DFT results

Compound & Space group & Case & experiment & Method & Remark & Result \\
\hline
Zr2TiN3 & P2/m & - & - & DFT (PBE) & doubtful & formation energy -1.7 eV per atom \\
trigonal PbGe2Se3 & P-3m1, trigonal & +0.8% biaxial strain in the (0001) plane & - & DFT (PBEsol) & - & mean atomic volume 24 A^3/atom \\
cubic Zn2CdPb & F-43m, cubic & - & - & DFT (PBEsol) & - & ⟨v_F⟩ 10.17 10⁵ m/s \\
zincblende beryllium selenide & - & - & smallest direct gap = 5.5 eV (zincblende, direct gap at zone centre) & r²SCANh & - & theoretical direct band gap 5.743 eV \\
trigonal Si5C4Ge & P3m1, trigonal & at 16 GPa & - & DFT-LDA & doubtful: the cell's symmetry or starting geometry may have kept it from a lower structure & electronic density of states near the Fermi level (within about 0.2 eV) 0.161 states/eV per atom \\
WRu & P4/mmm & - & - & r²SCAN+rVV10 & - & mean atomic volume 15 A^3/atom \\
tetragonal CaPbTi2O6 & P4/mmm, tetragonal & - & - & DFT (PBEsol) & - & mean atomic volume 12 A^3/atom \\
monoclinic niobium diarsenide & C2/m, monoclinic & - & - & PET-OMAD-S (machine-learned potential) & - & formation energy -0.6 eV per atom \\
thortveitite-type Mg2As2O7 & C2/m & +1.5% biaxial strain in the (010) plane & - & DFT (PBE) & - & theoretical direct band gap 3.147 eV \\
orthorhombic ZnB4Ge & Pmmm, orthorhombic & at 6 GPa & - & r2SCAN meta-GGA & - & electronic density of states near the Fermi level (within about 0.2 eV) 0.183 states/eV per atom \\
ZnSnO2 & P4/nmm & - & - & DFT-LDA & - & formation energy -1.3 eV per atom \\
orthorhombic CrW2CN2 & Imm2, orthorhombic & - & - & DFT-LDA & not the ground state & electronic density of states near the Fermi level (within about 0.2 eV) 0.526 states/eV per atom; spin polarization near the Fermi level 25.95 %; highest spin moment of any atom 2.104 μ_B \\
hexagonal NbAl5 & P6322, hexagonal & - & - & PET-OMat-S (machine-learned potential) & - & stiffness matrix element C44 94.76 GPa; ν (Hill average) 0.201; longitudinal sound velocity v_l (polycrystalline) 7.357 km/s; isotropic aggregate V_S 4.500 km/s; Debye temperature from elastic constants 583.4 K \\
rhombohedral MgZnO2 & R-3m, rhombohedral & - & MgZnO2 (alloy, P63mc): band gap = 4.5 eV (film) & vdW-DF-cx & - & theoretical direct band gap 2.986 eV \\
hexagonal Ti4CrAlN2 & P-6m2, hexagonal & +1% uniaxial strain along [0001], other dimensions held & - & DFT (PBEsol) & - & electronic density of states near the Fermi level (within about 0.2 eV) 0.696 states/eV per atom; spin polarization near the Fermi level -3.69 %; highest spin moment of any atom 2.184 μ_B; strain energy 1.139 meV atom⁻¹; uniaxial stress σ (positive in tension) 2.988 GPa \\
trigonal PbSi3C2Ge2 & P3m1, trigonal & - & - & rev-vdW-DF2 & - & electronic density of states near the Fermi level (within about 0.4 eV) 0.254 states/eV per atom \\